[HSE06@PBE] beta-quartz GeO2, P = 12 GPa: theoretical band gap = 5.39 eV [experiment: GeO2 (rutile, P42/mnm) at ambient pressure: band gap = 4.6 eV (single crystal, spectroscopic ellipsometry)]
[PBEsol+SOC] MoN2Ti (P4/mmm): theoretical band gap = 0.00 eV
[TPSS] IrPdSi2 (Pmm2): theoretical band gap = 0.00 eV
[HSE] hexagonal Lu2O3: theoretical band gap = 5.63 eV [experiment: Lu2O3 (cubic, Ia-3): band gap = 5.8 eV]
[WC] Hg3S5SeZn3 (P3m1), biaxially strained by +2% in the (0001) plane: theoretical band gap = 0.00 eV
[PBE+D3(BJ)] W4Se7Te (Cm), +1.2% biaxial strain in the (100) plane: theoretical band gap = 0.80 eV
[GGA-PBEsol] hexagonal Cl3La, -2.4% (0001) biaxial strain, out-of-plane dimension fixed: theoretical band gap = 4.09 eV [experiment: unstrained Cl3La (P63/m): band gap = 7.0 eV]
[HSE] C2SiZr (P63mc), same cell size and shape as TiSiC2: theoretical band gap = 0.96 eV
[GGA-PBEsol] Nb3W2Mo2 (Fmm2), +1.5% biaxial strain in the (001) plane: theoretical band gap = 0.00 eV
[GGA-PBEsol] Cu2InScO4 (P-3m1), on the lattice of Cu2InAlO4: theoretical band gap = 0.87 eV
[GGA-PBEsol] SmOCl (P4/nmm), +1.6% biaxial strain in the (110) plane, other dimensions held: theoretical band gap = 0.00 eV [experiment: unstrained SmOCl (tetragonal layered, DyOCl-type, P4/nmm): optical gap = 4.74 eV (powder, diffuse reflectance spectroscopy)]
[PBE0] GeHf2PdPtSi (Pmm2): theoretical band gap = 1.63 eV